Crystal	Space group	System	Theory	Remark	Result	experiment
BiVSe4	Pnna	-	DFT (r2SCAN)	doubtful: it includes the strain energy of another functional's geometry	formation energy from the elements -0.36 eV atom⁻¹	-
Li3BiS4	I4/mmm	-	PET-MAD-S 1.6 (machine-learned potential)	-	K0 46 GPa	-
chalcopyrite As2CdSn	I-42d, no. 122	biaxially strained by +1.5% in the (001) plane	PET-OMat-S (machine-learned potential)	-	strain energy Es 2.161 meV/atom; average in-plane normal stress (+ tensile, − compressive) 0.827 GPa	-
Hf2Ir3Ni3	Pmmm, no. 47	biaxially strained by -0.75% in the (010) plane	DFT (r2SCAN)	-	electronic DOS in a window of about ±0.2 eV centered on the Fermi energy 0.780 states/eV per atom; strain energy Es 1.948 meV/atom; average in-plane normal stress (+ tensile, − compressive) -2.903 GPa	-
Zr2Te	P63/mmc	-	DFT (r2SCAN)	-	ρ 6.986 g/cm^3; avg. NN distance rNN 2.950 Å; lattice constant a 3.618 Å; cell length c 13.00 Å; mean Zr-site bond distance (CN = 6) 3.041 Å	-
SnReSe4	P2/m	-	DFT (LDA)	-	total magnetic moment per atom 0.11 μB per atom	-
C4Ga4Si	P63mc, no. 186	-	DFT (r2SCAN)	-	directionally averaged hole effective mass (harmonic mean) 0.477 m_0; G_VRH 119.6 GPa; VRH Young's modulus 286.3 GPa; elastic tensor component C11 366.8 GPa; elastic tensor component C12 109.3 GPa	-
LiO4Pd2V	P4/nmm, no. 129	-	DFT (r2SCAN)	-	largest local magnetic moment (spin contribution) 1.850 μB	-
AsCsNa2	R-3m, no. 166	-	MACE-MPA-0 (machine-learned potential)	-	lowest Γ-point phonon frequency excluding acoustic modes (imaginary reported as negative) 20.05 cm^-1	-
C28H16S2	P21/c, no. 14	-	rVV10	-	atomic volume 9.9 A^3/atom	volume 10.14 Å³/atom (113 K, diffraction)
Au3InSb2	Cmcm, no. 63	-	DFT (PBEsol)	-	formation energy from the elements -0.12 eV atom⁻¹	-
TeTi	P-6m2, no. 187	-	MACE-MPA-0 (machine-learned potential)	-	atomic volume 21.1 A^3/atom	TeTi (P63/mmc): volume 20.34 Å³/atom (diffraction)
ordered LiTaSe0.5Te1.5	P3m1, no. 156	-	DFT (r2SCAN)	-	directionally averaged hole effective mass (harmonic mean) 0.732 m_0	-
F6Ge2Mn	P-1, no. 2	-	r2SCAN+rVV10	-	total magnetic moment per atom 0.56 μB per atom	-
CrCu7	Fm-3m, no. 225	-	vdW-DF2	-	calculated E_gap 0.00 eV	-
Au2CoInPd	P3m1, no. 156	-	DFT (PBEsol)	-	lattice constant a 4.247 Å; cell length c 5.615 Å; ρ 12.76 g/cm^3; avg. NN distance rNN 2.650 Å	-
Cd3PbSe4	Pm-3m	-	hybrid DFT (HSE06)	-	atomic volume 24.6 A^3/atom	-
GaInS3	R3m, no. 160	-	rev-vdW-DF2	-	formation energy from the elements -0.62 eV atom⁻¹	-
GePt4Te5	R-3m, no. 166	-	PET-OMat-S (machine-learned potential)	-	K0 90 GPa	-
HfN6Y5	C2/m, no. 12	at 15 gigapascals	DFT (r2SCAN)	-	distance from N to its farthest first-shell neighbor 2.456 Å; relative volume variation -6.741 %	-
AlBP3Sb	Imm2, no. 44	-	EV93	-	electronic DOS in a window of about ±0.2 eV centered on the Fermi energy 0.189 states/eV per atom	-
A15 AuV3	-	-	hybrid DFT (HSE06)	-	atomic volume 14.0 A^3/atom	AuV3 (Pm-3m): volume 15.57 Å³/atom (diffraction)
ordered Sn0.25Ge0.75Se0.75Te0.25	Amm2, no. 38	biaxially strained by +2% in the (100) plane	TASK	-	onset of the high-absorption region (α ≥ 10/μm) 1.187 eV; optical reflectivity at a wavelength of 589 nm 59.87 %; refractive index at a wavelength of 589 nm 5.434; absorption index k at 589 nm 3.574; refractive index at a wavelength of 193 nm 1.009; absorption index k at 193 nm 1.868	-
BaSn3Zn	I4mm, no. 107	-	DFT (r2SCAN)	-	electronic DOS in a window of about ±0.2 eV centered on the Fermi energy 0.324 states/eV per atom	-
Ca2SSb2Sr2	I4/mmm, no. 139	shear strain of +6.75% between the [001] and [110] directions	hybrid DFT (HSE06)	-	calculated E_gap 1.33 eV	-
Al3As2Sb	Immm	-	r2SCAN+SOC	-	formation energy from the elements -0.15 eV atom⁻¹	-
InGaSSe	R3m	-0.8% biaxial strain in the (0001) plane	DFT (LDA)	-	strain energy Es 1.068 meV/atom; average in-plane normal stress (+ tensile, − compressive) -0.902 GPa	-
Al2Au2Ni2TaZr	P3m1, no. 156	-	PET-OMat-S (machine-learned potential)	-	G_VRH 63.02 GPa; VRH Young's modulus 165.8 GPa; elastic tensor component C11 235.3 GPa; elastic tensor component C12 116.0 GPa; elastic tensor component C13 100.0 GPa; elastic tensor component C33 243.4 GPa	-
BaPd2Te4	P21/m, no. 11	-	MACE-MPA-0 (machine-learned potential)	-	formation energy from the elements -0.70 eV atom⁻¹	-
Sr2CdH6	P-3m1	-	hybrid DFT (HSE06)	-	calculated E_gap 1.91 eV	-
GaSb	Pa-3, no. 205	-	WC	-	electronic DOS in a window of about ±0.4 eV centered on the Fermi energy 0.181 states/eV per atom	-
Mg7MnO8	P4/mmm, no. 123	-	DFT (PBEsol)	-	largest local magnetic moment (spin contribution) 4.370 μB	-